Calculated properties

- CaCu2S2 (No. 139): DFT-r2SCAN theoretical smallest direct gap 1.394 eV
- TiCrAlC (No. 156), ordered P3m1 structure with 33% unlike-atom pairs: DFT-PBE mean density of states in a window of roughly ±0.4 eV centred on EF 0.620 states/eV per atom
- Cd6Se5Te (No. 146), uniaxially strained by -1% along [0001]: MACE-MPA-0 (machine-learned potential) atomic volume 31 Å³ per atom
- AsAlNSb (No. 160): DFT-PBEsol mean density of states in a window of roughly ±0.2 eV centred on EF 0.079 states/eV per atom
- NbTiSiGe (No. 47): optB88-vdW atomic volume 16 Å³ per atom
- Ti (Fm-3m): AM05 atomic volume 17 Å³ per atom [observed: Ti (P63/mmc): volume 17.66 Å³/atom (diffraction)]
- lithium niobite (LiNbO2), biaxially strained by +2% in the (0001) plane: GW (G0W0@PBEsol) theoretical bandgap energy 2.3 eV
- lead monoselenide, freestanding sheet: DFT-PBEsol lowest Γ-point phonon frequency excluding acoustic modes (imaginary reported as negative) 36.06 cm⁻¹